Calculated properties

orthorhombic Ba<sub>2</sub>SrI<sub>6</sub> (space group Immm, no. 71) | r2SCAN+rVV10 | volume 45.2 Å³/atom
H3BO3 (space group R-3) | DFT-HSE06 | theoretical smallest direct band-gap energy E<sub>g</sub>,dir 8.38 eV
tetragonal BeCN<sub>2</sub> (space group I-4m2, no. 119) | a calculation of effective masses (r2SCAN on HSE06's structure, without spin-orbit coupling) | average hole effective mass 0.82 m_0 | electron density-of-states effective mass 1.66 m_0 | lightest principal electron mass 0.36 m_0 | maximum directional electron effective mass 1.68 m_0 | energy separation to the next conduction band at the CBM 2.47 eV | m*<sub>DOS</sub>,h 2.61 m_0
monoclinic CuTe<sub>2</sub> (space group C2/m, no. 12) | r2SCAN+rVV10 | formation energy -0.02 eV atom⁻¹
LiTb2CdPb2 (space group P3m1) | DFT-PBEsol | mean linear thermal expansion coefficient at 300 K (full QHA, PBEsol) 17.3 10⁻⁶/K | fraction of the positive expansion contribution compensated by NTE modes (mode Grüneisen parameter γ<sub>i</sub> < 0) at 300 K, calculated with PBEsol 0.0 %
rhombohedral GaGe<sub>3</sub>Te (space group R-3m, no. 166) | r2SCAN+D4 | formation energy -0.16 eV atom⁻¹
hexagonal CaPb<sub>2</sub>Br<sub>6</sub> (space group P-62m, no. 189) | DFT-r2SCAN | ε<sub>∞</sub> 5.60
cubic Pb<sub>2</sub>AlTaO<sub>6</sub> (space group Fm-3m, no. 225) | DFT-r2SCAN | theoretical band gap 3.21 eV
orthorhombic Fe<sub>3</sub>Ni<sub>2</sub>B<sub>4</sub> (space group Immm, no. 71) | DFT-r2SCAN | volume 8.7 Å³/atom
orthorhombic CsCu<sub>2</sub>InTe<sub>3</sub> (space group Ama2, no. 40) | r2SCAN+rVV10 | formation energy -0.46 eV atom⁻¹
orthorhombic SrIn<sub>2</sub>O<sub>4</sub> (space group Pnma, no. 62) | DFT-r2SCAN | effective hole mass m<sub>h</sub>* along the direction of largest mass 8.84 m_0 | VB1–VB2 splitting at the VBM 0.01 eV | minimum energy separation to the next conduction band for states near the CBM 1.58 eV | smallest separation ΔE<sub>min</sub> to the next band for near-edge hole states 0.00 eV | splitting between the spin-up and spin-down conduction band minima 0.00 eV | absolute VBM offset between spin channels 0.00 eV
tetragonal K<sub>3</sub>VO<sub>4</sub> (space group I-42m, no. 121) | DFT-r2SCAN | volume 20.1 Å³/atom; vs measured: volume = 17.82 Å³/atom (diffraction)